DFT results

| crystal | symmetry | system | functional | remark | result | experiment |
|---|---|---|---|---|---|---|
| Hf2CSn MAX phase | P63/mmc | - | DFT-PBE | without LO-TO splitting | highest phonon wavenumber at q = 0 (without LO–TO splitting) 576 cm^-1 | - |
| karrooite (Ti₂MgO₅) | - | - | DFT-r2SCAN | - | harmonic mean of the directional hole effective masses 1.076 m0 | - |
| GeBi₂S₂Te₂ | - | 2D sheet, uniaxially strained in-plane by +3.2%, normal to a shortest lattice vector, remaining dimensions unchanged | DFT-PBEsol | - | theoretical min. direct gap 0.957 eV | - |
| ordered InP₀.₆As₀.₄ | I4̄m2 | - | MACE-MPA-0 (machine-learned potential) | - | volume per atom 28 Å³/atom | - |
| TiFeCu₂Se₄ | I4̄2m | - | DFT-r2SCAN | - | E_form -0.6 eV per atom | - |
| SnZrTe | P4/nmm | - | DFT-r2SCAN | - | theoretical electronic band gap 0.0 eV | - |
| Ru | Fm-3m | - | revPBE | - | density of states within about 0.2 eV of the Fermi energy 1.115 states/eV per atom; mean Fermi velocity ⟨v_F⟩ 6.640 10⁵ m/s | - |
| alpha-MgCl2 | R-3m | - | GW (G0W0@PBE) | - | theoretical electronic band gap 8.1 eV | band gap = 7.5 eV (estimated from Cl K X-ray emission and absorption spectra) |
| ordered Ge₁.₅Si₁.₅N₄ | Pm | uniaxially strained by -0.5% along [001] | PBEsol+D3(BJ) | - | harmonic mean of the directional hole effective masses 1.162 m0 | - |
| HfZrGe2O8 | I-4 | +2% biaxial strain in the (100) plane | DFT-PBE | - | volume per atom 11 Å³/atom | - |
| Mn3SnP | R-3m | - | DFT-PBE | - | density of states within about 0.4 eV of the Fermi energy 0.582 states/eV per atom; maximum local spin moment 2.671 μB | - |
| Hg2SeTe | R3m | on the lattice of Cd2SeTe | PET-MAD-S 1.6+D3(BJ) (machine-learned potential) | - | frequency of the lowest Γ-point optical mode (negative values denote imaginary frequencies) 17.60 cm^-1 | - |
| berlinite (AlPO4) | P3221 | - | DFT-PBEsol | - | static dielectric constant κ 5 | static permittivity = 4.62 (berlinite, single crystal, along c, constant stress) |
| Al₁₂Mo₂NbTa | Pmmm | uniaxially strained by -2.4% along [100] | revTPSS | - | density of states within about 0.4 eV of the Fermi energy 0.351 states/eV per atom | - |
| ordered Si₀.₅Sn₀.₅ | P6̄m2 | - | DFT-PBEsol | - | mass per unit volume 4.536 g/cm³; ⟨d_NN⟩ 2.535 angstrom; unit-cell parameter a 4.229 angstrom; unit-cell edge length c 13.88 angstrom; mean distance d_avg of the 4 nearest atoms from the Sn site 2.623 angstrom | - |
| Ba₂LiRbCl₆ | P4/mmm | pressurized to 3 GPa | DFT-PBE | - | theoretical min. direct gap 3.830 eV | - |
| AlBaSiH | P3m1 | - | DFT-PBEsol | - | unit-cell parameter a 4.307 angstrom; unit-cell edge length c 5.085 angstrom; mass per unit volume 3.931 g/cm³; ⟨d_NN⟩ 2.144 angstrom; shortest H–X distance (X in the first shell) 1.750 angstrom; longest center-to-vertex distance in the H coordination polyhedron 1.750 angstrom | a = 4.309 Å (powder) |
| Ag₃AsSe₃ | R3c | pressurized to 4.5 GPa | DFT-PBEsol | doubtful: the gap is so narrow that the bands may be crossed or inverted | theoretical electronic band gap 0.0 eV | - |
| ordered Hf₀.₅Zr₀.₅O₂ | P4̄m2 | [001]–[110] shear strain: +2.25% | LDA (VWN) | - | theoretical electronic band gap 4.2 eV | - |
| Pb₂Mn₂Ca | I4/mmm | moments aligned ferromagnetically | DFT-PBE | - | E_form 0.2 eV per atom | - |
| wurtzite BeO | P63mc | +3% uniaxial strain along [0001] | HSE06@PBE | - | theoretical min. direct gap 9.178 eV | unstrained BeO (P63mc): band gap = 10.59 eV (ground-state structure, not zinc-blende; at Γ) |
| Ni₂Pt₃CoFe₂ | Pmm2 | - | DFT-PBEsol | - | maximum local spin moment 2.999 μB | - |
| ordered CdS₀.₆Se₀.₄ | R3m | - | DFT-PBEsol | - | harmonic mean of the directional hole effective masses 0.246 m0 | - |
| Mo₃NbN₄ | P6̄m2 | ε_biax = -1% in the (101̄0) plane | DFT-r2SCAN | - | unit-cell edge length c 11.32 angstrom; mass per unit volume 8.978 g/cm³; ⟨d_NN⟩ 2.161 angstrom; shortest N–X distance (X in the first shell) 2.131 angstrom; longest center-to-vertex distance in the N coordination polyhedron 2.220 angstrom; strain along the (101̄0) plane normal 0.698 % | - |
| HfTi2O6 | C222 | - | PBE0 | - | theoretical min. direct gap 6.174 eV | - |
| MoW₃Se₇Te | Cm | [001]–[010] shear strain: +2.25% | GFN1-xTB (tight binding) | - | harmonic mean of the directional hole effective masses 1.005 m0; strain energy 2.243 meV per atom; shearing stress (τ) 1.677 GPa | - |
| Zr₂SrBaO₆ | Amm2 | uniaxial ε_[001] = +2.4%, ε_⊥ = 0 | DFT-PBEsol | - | conduction-band effective mass 0.55 m0 | - |
| SnTi₂SrS₆ | P4/mmm | pressurized to 4 GPa | MS2 | - | density of states within about 0.2 eV of the Fermi energy 0.208 states/eV per atom | - |
| GaAlInSc₂N₅ | Cm | ε_biax = -1.5% in the (001) plane | DFT-PBE | - | unit-cell parameter a 10.12 angstrom; length of lattice vector b 3.066 angstrom; unit-cell edge length c 7.768 angstrom; mass per unit volume 5.699 g/cm³; ⟨d_NN⟩ 2.091 angstrom; shortest Ga–X distance (X in the first shell) 2.048 angstrom | - |
| In₂SnSe₄ | I4̄m2 | - | PET-OMat-S (machine-learned potential) | - | frequency of the lowest Γ-point optical mode (negative values denote imaginary frequencies) -72.98 cm^-1 | - |
| Nb₃Ta₂Ti₃C₄ | P3m1 | ε_biax = +3.6% in the (0001) plane | TPSS | - | density of states within about 0.4 eV of the Fermi energy 0.754 states/eV per atom | - |
| Hf8N5 | P-4m2 | +1.2% uniaxial strain along [001] | DFT-r2SCAN | - | unit-cell parameter a 4.473 angstrom; unit-cell edge length c 9.248 angstrom; mass per unit volume 13.44 g/cm³; ⟨d_NN⟩ 2.216 angstrom; shortest Hf–X distance (X in the first shell) 2.165 angstrom; longest center-to-vertex distance in the Hf coordination polyhedron 2.375 angstrom | - |